Compound, Symmetry, System, Theory, Remark, Result, expt.
RbVCl6, R-3, -, DFT-LDA, -, formation energy -1.53 eV/atom, -
TaWVC3, R3, -, DFT (PBEsol), without LO-TO splitting, highest zone-center phonon frequency 633 cm-1, -
Ti3Co2In3, P-62m, on the lattice of Zr3Co2In3, r2SCAN meta-GGA, -, lowest optical phonon at the zone centre (negative if imaginary) 42.86 cm⁻¹, -
CsGaTe2, P-1, -, DFT (PBEsol), -, lowest optical phonon at the zone centre (negative if imaginary) 16.56 cm⁻¹; mean electronic relative permittivity 5.718; long-wavelength refractive index (mean over directions) 2.391, -
CrCu3Te4, P-43m, -, MACE-MPA-0 (machine-learned potential), -, formation energy -0.13 eV/atom, -
Ru2AgNi, P4mm, -, DFT (PBEsol), -, density of states within about 0.2 eV of the Fermi level 1.098 states/eV per atom; mean Fermi velocity 3.453 10⁵ m/s; shear modulus (Hill average) 101.0 GPa; Young's modulus (Hill average) 261.6 GPa; elastic constant C11 405.6 GPa; elastic constant C12 65.40 GPa, -
Ge3Sn2C3, Fmm2, -, r2SCAN meta-GGA, -, lowest optical phonon at the zone centre (negative if imaginary) 113.6 cm⁻¹, -
luzonite-type InGa3N4, -, +1% uniaxial strain along [110], CAM-B3LYP, -, computed smallest direct gap 4.981 eV, "InGa3N4 (alloy, P63mc): band gap 2.55 eV (film, 105 nm, 295 K, optical transmission)"
In3Ga2P4Sb, R3m, -, HSE06 hybrid DFT, -, computed band gap 0.00 eV, -
PtNi3Si2, P4mm, -, DFT (PBEsol), -, lowest optical phonon at the zone centre (negative if imaginary) 103.2 cm⁻¹; resistivity from phonons at 300 K (in the basal plane) 15.89 μΩ cm; resistivity from phonons at 300 K (along c) 21.86 μΩ cm; electron-phonon coupling constant λ 0.168; electrons' mean free path at 300 K 15.52 nm, -
Zr4Si2CN, P-3m1, -0.75% biaxial strain in the (0001) plane, r2SCAN meta-GGA, -, strain normal to the (0001) plane 0.648 %, -
CrRh4, I4/m, +0.5% uniaxial strain along [100], SevenNet-0 (machine-learned potential), -, volume 13.8 Å³/atom, -
Sc3HfZn4, P4/mmm, -, MACE-MPA-0 (machine-learned potential), -, shear modulus (Hill average) 43.26 GPa; Young's modulus (Hill average) 107.6 GPa; elastic constant C11 96.57 GPa; elastic constant C12 53.45 GPa; elastic constant C13 57.20 GPa; elastic constant C33 101.0 GPa, -
YRu2Zn2C, P4/mmm, -, HSE06 hybrid DFT, -, elastic constant C33 237.3 GPa; elastic constant C44 63.66 GPa; Poisson's ratio (Hill average) 0.272; longitudinal speed of sound in a polycrystal 6.022 km/s; transverse speed of sound in a polycrystal 3.373 km/s; elastic Debye temperature 453.8 K, -
InGa4P5, R3m, +1% uniaxial strain along [0001], MS2, -, computed band gap 1.52 eV, -
KAgH2F4, I422, -, DFT (PBEsol), -, lowest optical phonon at the zone centre (negative if imaginary) -65.18 cm⁻¹; mean electronic relative permittivity 2.434; long-wavelength refractive index (mean over directions) 1.560; birefringence (extraordinary less ordinary index) -0.007, -
La2CdSi, Fm-3m, -, BLYP, -, volume 29.6 Å³/atom, -
Pt5Al, Cmmm, -, r2SCAN meta-GGA, -, volume 14.9 Å³/atom, -
Ga2AlP2As, P3m1, -, DFT (PBEsol), -, elastic constant C13 39.69 GPa; elastic constant C33 162.7 GPa; elastic constant C44 41.56 GPa; Poisson's ratio (Hill average) 0.253; Vickers hardness (empirical estimate) 7.149 GPa; longitudinal speed of sound in a polycrystal 5.987 km/s, -
Ba2SbNbO6, C2/m, -, r2SCAN meta-GGA, -, computed band gap 1.48 eV, -
rhombohedral Ba2BiSbO6, -, -, HSE06 hybrid DFT, -, lattice constant a 6.066 Å; lattice constant c 14.70 Å; density 7.457 g/cm³; mean distance to the nearest neighbour 2.179 Å, "a = 6.057, c = 14.781 Å (diffraction)"
Ta2SiGe3, C2, -, r2SCAN meta-GGA, -, formation energy -0.20 eV/atom, -
BeZn3STe3, R3m, -, r²SCAN0, -, volume 24.5 Å³/atom, -
Mg2Si, Fm-3m, +1% biaxial strain in the (111) plane, DFT (PBEsol), -, volume 21.4 Å³/atom, unstrained Mg2Si (Fm-3m): volume 21.22 Å³/atom (diffraction)
η-Ti3N2, -, at 10 GPa, r2SCAN meta-GGA, without LO-TO splitting, highest zone-center phonon frequency 583 cm-1, -
Cs2ThBr2Cl3I, Fmm2, -, DFT (PBEsol), -, mean electronic relative permittivity 3.128; long-wavelength refractive index (mean over directions) 1.768, -
germanium carbide, Imm2, -, r2SCAN meta-GGA, -, lattice constant a 3.235 Å; lattice constant b 9.559 Å; lattice constant c 4.718 Å; density 5.780 g/cm³; mean distance to the nearest neighbour 1.799 Å, -
InGa4AlSb6, P3m1, -, PET-OMAD-S (machine-learned potential), -, lowest optical phonon at the zone centre (negative if imaginary) 25.87 cm⁻¹, -
Cs4Ag2TaNbSe8, F222, -, r2SCAN meta-GGA, -, computed band gap 2.16 eV, -
YWN3, P21/m, -, r2SCAN meta-GGA, without LO-TO splitting, highest zone-center phonon frequency 960 cm-1, -
HfZr3W4N4, I4mm, -, DFT-LDA, -, density of states within about 0.4 eV of the Fermi level 0.434 states/eV per atom, -
LuIn3GaN5, R3m, -, PET-OMAD-S (machine-learned potential), -, volume 14.8 Å³/atom, -